DFT-PBEsol predicts that Ba1 Li1 Sb2 Tl1 [I-4m2, No. 119] has a lowest optical phonon at the zone centre (negative if imaginary) of 49.83 cm⁻¹.
DFT-PBEsol predicts that Ag1 Cu3 Hg2 [P-3m1, No. 164] has an elastic constant C33 of 206.9 GPa, an elastic constant C44 of 24.42 GPa, a Poisson's ratio (Hill average) of 0.401, a longitudinal speed of sound in a polycrystal of 3.562 km/s, a transverse speed of sound in a polycrystal of 1.450 km/s and an elastic Debye temperature of 197.7 K.
PET-MAD-S 1.6 (machine-learned potential) gives Ag1 Br6 Ca2 Li1 [R3, No. 146] a volume of 29 Å³/atom.
DFT (LDA) gives Cd3 Ga1 In2 P3 Se3 [Cm, No. 8] a volume of 25 Å³/atom.
TPSS predicts that Ba2TiSnO6 [Fm-3m] has a formation energy of -2.8 eV/atom.
HISS predicts that Al2 Co1 Mo1 [P4/mmm, No. 123] (remark: not the ground state; doubtful) has a bulk modulus of 168 GPa.
rVV10 gives trifluorosilane [Cmc21, No. 36] (1.5 GPa) a calculated band gap of 8.1 eV.
DFT-r2SCAN predicts that Co1 La1 Si1 [I41md, No. 109] (remark: without LO-TO splitting) has a highest zone-center phonon of 310 cm-1.
DFT-PBEsol predicts that Cu1 In1 La4 [P4/mmm, No. 123] has a lowest optical phonon at the zone centre (negative if imaginary) of 30.88 cm⁻¹.
DD-PBE0 predicts that LuHBrI [P63mc] has a calculated band gap of 4.6 eV.
DFT (LDA) predicts that Br3 Cl3 Cs2 In1 Na1 [Fmm2, No. 42] has a mean electronic relative permittivity of 3.208 and a long-wavelength refractive index (mean over directions) of 1.791.
DFT-PBEsol predicts that Ag2 In1 Sm1 [I4/mmm, No. 139] has a magnetic moment of 0.0 μB/atom.
DFT-HSE06 gives V2Cu [P21/m] a lowest optical phonon at the zone centre (negative if imaginary) of 87.60 cm⁻¹.
DFT-PBEsol predicts that Al1 As1 In2 P2 [I-4m2, No. 119] (1 GPa) has a lowest optical phonon at the zone centre (negative if imaginary) of 52.55 cm⁻¹, a mean lattice thermal conductivity at 300 K of 18.39 W/(m K), a lattice thermal conductivity across the c axis at 300 K of 21.24 W/(m K) and a mean lattice thermal conductivity at 300 K with a single isotope of each element of 18.42 W/(m K).
DFT-r2SCAN gives L21 VNi2Sn a volume of 14 Å³/atom. In experiments on it, the volume is 13.74 Å³/atom (diffraction).
DFT (LDA) predicts that GaAl4P5 [I-4] (remark: doubtful: it includes the strain energy of another functional's geometry) has a formation energy of -0.6 eV/atom.